Computed values

MACE-MPA-0 (machine-learned potential) gives BaLaPt2Zn2 (No. 164) an elastic constant C44 of 22.82 GPa, a Poisson's ratio (Hill average) of 0.361, a longitudinal speed of sound in a polycrystal of 3.103 km/s, a transverse speed of sound in a polycrystal of 1.447 km/s and an elastic Debye temperature of 165.8 K.
In experiments on unstrained WO3 (P21/c), the smallest direct gap is 3.5 eV (direct optical gap, photoelectrochemical). HISS+SOC gives tungsten trioxide (No. 57) (+0.75% axial strain in the [100] direction) a theoretical smallest direct gap of 3.187 eV.
r2SCAN meta-GGA predicts that Y6InBiO2 (No. 225) (+0.5% axial strain in the [110] direction) has a density of 6.723 g/cm³, a mean distance to the nearest neighbour of 2.590 Å, a shortest distance from In to its first shell of neighbours of 3.381 Å, a longest distance from In to its first shell of neighbours of 3.402 Å and a mean transverse strain of -0.174 %.
In the lab, Sn (Fd-3m) shows a band gap of 0 eV (at an unstated temperature). HSE06 hybrid DFT predicts that alpha-tin (No. 227) has a theoretical band gap of 0.00 eV.